{"compound": "ordered Ga0.25Al0.75N", "space_group": "No. 8", "system": "(010) surface plane, 6.3 Å film", "method": "HSE06@PBE", "calculated lowest direct band-gap energy E_dir [eV]": 3.729, "expt.": "Ga0.25Al0.75N (alloy, P63mc): band gap = 5.2 eV (film, doped, 295 K, photoluminescence)"}
{"compound": "SnAgSc", "space_group": "No. 157", "system": "neutral missing Sc atom, 27-atom cell, from the pure elements", "method": "DFT-PBEsol", "formation energy E_f [eV]": 2.69}
{"compound": "HgPdRbCsI6", "space_group": "No. 119", "method": "DFT-PBE", "remark": "doubtful", "effective mass of electrons [m_0]": 0.44}
{"compound": "Li5TaO5", "space_group": "C2/m", "method": "DFT-PBEsol", "cell length a [angstrom]": 9.690, "cell length b [angstrom]": 3.995, "c [angstrom]": 5.787}
{"compound": "BiIn5", "space_group": "No. 166", "method": "vdW-DF-cx", "D(E) averaged from about 0.4 eV below to about 0.4 eV above E_F [states/eV per atom]": 0.388}
{"compound": "CuP2", "space_group": "No. 14", "system": "(001) surface plane, 7.0 Å film", "method": "PBE+D3(BJ)", "ionisation energy [eV]": 5.29}
{"compound": "NbTa5", "space_group": "No. 10", "system": "(100) surface plane, 8.5 Å film", "method": "DFT-PBE", "remark": "doubtful: it includes the strain energy of another functional's geometry", "surface energy [J m-2]": 2.88}
{"compound": "TeSe5", "space_group": "No. 5", "method": "DFT-PBEsol", "calculated band-gap energy [eV]": 0.25}
{"compound": "Cu3Li2NaCl6", "space_group": "No. 157", "method": "DFT (LDA)", "remark": "doubtful: it includes the strain energy of another functional's geometry", "mixing enthalpy with respect to P3m1 LiCuCl2 and P3m1 NaCuCl2 [meV per atom]": -22.11}
{"compound": "HCdOCl", "space_group": "No. 186", "method": "DFT-PBEsol", "calculated lowest direct band-gap energy E_dir [eV]": 2.437}
{"compound": "RbO", "space_group": "Immm", "system": "(100) surface, 10.4 Å film", "method": "DFT-PBEsol", "ionisation energy [eV]": 2.03}
{"compound": "TiSi", "space_group": "No. 65", "system": "(010) surface plane, 8.3 Å film", "method": "DFT-PBEsol", "workfunction [eV]": 3.66}